Computed values

Within r²SCAN, Y4Sb3Bi in I4/mmm is found to have a ΔH<sub>f</sub> of -1.34 eV per atom.

Ag9In5 in P3m1 was studied in MACE-MPA-0 (machine-learned potential), where its ΔH<sub>f</sub> equals 0.05 eV per atom.

NbWTe₄ in Cm was studied in rev-vdW-DF2, where its ΔH<sub>f</sub> equals -0.24 eV per atom.

Within r²SCAN, RhSn in P6<sub>3</sub>/mmc is found to have a ΔH<sub>f</sub> of -0.48 eV per atom.

Within DFT-LDA, ZnCdHgO3 in C2/m (remark: doubtful: it includes the strain energy of another functional's geometry) is found to have a ΔH<sub>f</sub> of -1.11 eV per atom.

Mo<sub>2</sub>Sn<sub>2</sub>Se<sub>7</sub>S in Pm was studied in r2SCAN+rVV10, where its ΔH<sub>f</sub> equals -0.32 eV per atom.

Within r²SCAN, W4Te3Se9 in P1 (remark: doubtful: it includes the strain energy of another functional's geometry) is found to have a ΔH<sub>f</sub> of -0.18 eV per atom.

Within GGA-PBEsol, RbLiZnTeS in C222<sub>1</sub> (remark: doubtful: it relaxed to a cell whose proportions differ from the given one's by over 8%) is found to have a ΔH<sub>f</sub> of -0.97 eV per atom.

Ru<sub>4</sub>NiAl<sub>4</sub>Ge in Cm was studied in PET-OMat-S (machine-learned potential), where its ΔH<sub>f</sub> equals -0.62 eV per atom.

Within TM, Ti<sub>3</sub>Co<sub>2</sub>Al<sub>3</sub> in P-62m (remark: doubtful: it includes the strain energy of another functional's geometry) is found to have a ΔH<sub>f</sub> of -0.46 eV per atom.

Within HSE, Al<sub>4</sub>Si<sub>2</sub>SeS in I-4 is found to have a ΔH<sub>f</sub> of -0.40 eV per atom.

AlGaSiO<sub>5</sub> in Cmc2<sub>1</sub> was studied in MACE-MPA-0 (machine-learned potential), where its ΔH<sub>f</sub> equals -2.63 eV per atom.

Mg<sub>3</sub>Zr<sub>2</sub> in R-3m was studied in r2SCAN+SOC (remark: doubtful: it includes the strain energy of another functional's geometry), where its ΔH<sub>f</sub> equals 0.03 eV per atom.

Pt4AuSn in P21/m was studied in r²SCAN, where its ΔH<sub>f</sub> equals -0.18 eV per atom.

Within SevenNet-l3i5 (machine-learned potential), Y<sub>3</sub>Ag<sub>2</sub>In in P4/mmm is found to have a ΔH<sub>f</sub> of -0.40 eV per atom.

CaIr<sub>2</sub>GaSi in P4/nmm was studied in PET-MAD-S 1.6 (machine-learned potential), where its ΔH<sub>f</sub> equals -0.89 eV per atom.

Within r2SCAN+SOC, SnS in P2<sub>1</sub>2<sub>1</sub>2<sub>1</sub> (remark: doubtful: it includes the strain energy of another functional's geometry) is found to have a ΔH<sub>f</sub> of -0.48 eV per atom. Experimentally, SnS (Pnma) has a formation enthalpy of -100 kJ/mol.

Within r2SCAN+rVV10, LaSb in P4/mmm (remark: doubtful: it includes the strain energy of another functional's geometry) is found to have a ΔH<sub>f</sub> of -1.24 eV per atom. When LaSb (Fm-3m) is measured, the formation enthalpy is -261.1 kJ/mol (300 K, direct-reaction isoperibol calorimetry).

Within SCAN+rVV10, Sb<sub>4</sub>TeSe<sub>3</sub>Br<sub>4</sub> in P3m1 is found to have a ΔH<sub>f</sub> of -0.50 eV per atom.

Ta2WMo8 in C2/m was studied in MACE-MPA-0 (machine-learned potential), where its ΔH<sub>f</sub> equals -0.08 eV per atom.

Within PET-OMat-S (machine-learned potential), SnSi5C2 in Pmm2 is found to have a ΔH<sub>f</sub> of 0.49 eV per atom.

Within HSE, Ba<sub>3</sub>PdPt<sub>2</sub>Mn<sub>3</sub>Ga<sub>3</sub> in Cm (remark: doubtful: it includes the strain energy of another functional's geometry) is found to have a ΔH<sub>f</sub> of -0.59 eV per atom.

CuAsSe<sub>2</sub> in Pnma was studied in r2SCAN+D3(BJ), where its ΔH<sub>f</sub> equals -0.13 eV per atom. Measurements on CuAsSe2 (phase not stated) find a formation enthalpy of -73.8 kJ/mol, or -0.191 eV/atom (298 K, EMF).

Within SCAN, Mg<sub>5</sub>STe<sub>2</sub>Se<sub>2</sub> in Cm (remark: doubtful: it includes the strain energy of another functional's geometry) is found to have a ΔH<sub>f</sub> of -1.28 eV per atom.